We ran optB88-vdW on zinc-blende SiGe and found that its formation energy is 0.0 eV/atom. When Sb3InO4Se2 (space group Amm2) (at 16 GPa) is calculated with PET-OMat-S (machine-learned potential), the volume is 15 Å³/atom. When In3AlN3As (space group P3m1) is calculated with r2SCAN meta-GGA (remark: doubtful: it includes the strain energy of another functional's geometry), the formation energy is -0.2 eV/atom. Experimentally, Sn (Fd-3m) has a volume of 34.19 Å³/atom (diffraction). We ran CHGNet 0.3.0 (machine-learned potential) on α-Sn (space group Fd-3m) and found that its volume is 37 Å³/atom. When VNbC2 (space group P-6m2) (-4.5% biaxial strain in the (0001) plane) is calculated with DFT (PBE), the strain normal to the (0001) plane is 2.043 %. We ran DFT (PBEsol) on InScN2 (space group P3m1) (on the lattice of YScN2) and found that its mean distance to the nearest neighbour is 2.317 Å and its mean distance from the In site to its 6 nearest neighbours is 2.369 Å. We ran DFT-LDA on HZO (space group P-4m2) (at 3 GPa) and found that its volume is 11 Å³/atom. We ran HSE06 hybrid DFT on Hf2SiN4 (space group I-42d) and found that its computed smallest direct gap is 2.837 eV. We ran r2SCAN meta-GGA on zinc orthostannate (space group Pbam) (-0.5% biaxial strain in the (001) plane) and found that its volume is 12 Å³/atom. When InAl2N3 (space group Cmc21) (+2% biaxial strain in the (001) plane) is calculated with r2SCAN meta-GGA, the longest distance from N to its first shell of neighbours is 1.920 Å and the strain normal to the (001) plane is -1.261 %. When BaO2 (I4/mmm) is measured, the static permittivity is 10.7 (298 K, at 2 MHz). When barium peroxide (space group Cmcm) is calculated with DFT (PBEsol), the static dielectric constant is 8. Measurements on unstrained BP (F-43m) find a volume of 11.68 Å³/atom (diffraction). When wurtzite BP (space group P63mc) (+3% uniaxial strain along [11-20]) is calculated with DFT-LDA, the volume is 12 Å³/atom. We ran r2SCAN meta-GGA on ScInAl2N4 (space group P3m1) and found that its mean electron effective mass is 0.31 m_e. We ran rev-vdW-DF2 on α-lead(II) oxide (space group P4/nmm) and found that its energy relative to the Cmce structure is -23.40 meV/atom. We ran AM05 on Ni2AgCuAl2 (space group Amm2) and found that its volume is 15 Å³/atom. We ran DFT (PBE) on TiCoPtRu (space group Pmmm) and found that its density of states within about 0.2 eV of the Fermi level is 1.022 states/eV per atom and its mean Fermi velocity is 3.313 10⁵ m/s. We ran DFT (PBE) on YInN2 (space group P4/mmm) and found that its density is 6.850 g/cm³ and its mean distance to the nearest neighbour is 2.413 Å. When cubic double perovskite Sr2AlSbO6 (at 15 GPa) is calculated with DFT (PBE), the lattice constant a is 7.658 Å, the density is 6.211 g/cm³, the mean distance to the nearest neighbour is 2.048 Å, the shortest distance from Sb to its first shell of neighbours is 1.956 Å, the longest distance from Sb to its first shell of neighbours is 1.956 Å and the change in volume is -7.794 %. We ran DFT-LDA on MgCd2SSe2 (space group Imm2) (-3.6% biaxial strain in the (001) plane, other dimensions held) (remark: doubtful) and found that its lowest optical phonon at the zone centre (negative if imaginary) is 31.10 cm⁻¹. We ran PET-OMAD-S (machine-learned potential) on In5As2Sb3 (space group R3m) (at 1 GPa) and found that its volume is 31 Å³/atom. We ran HSE06@PBE on a 2D slab of W3SSe5 and found that its computed smallest direct gap is 2.138 eV. When MgZn5O6 (space group P-4m2) (-1.5% uniaxial strain along [100]) is calculated with PBE0@PBE, the computed band gap is 3.4 eV. Measurements on CdZn3O4 (alloy, P63mc) find a band gap of 2.46 eV (film, near-band-edge luminescence). When CdZn3O4 (space group Cm) (at 12 GPa) is calculated with DFT (PBEsol), the computed smallest direct gap is 0.278 eV. We ran PBEsol+SOC on TiPdSi2 (space group P21/m) (+2.4% biaxial strain in the (100) plane) and found that its computed band gap is 0.0 eV.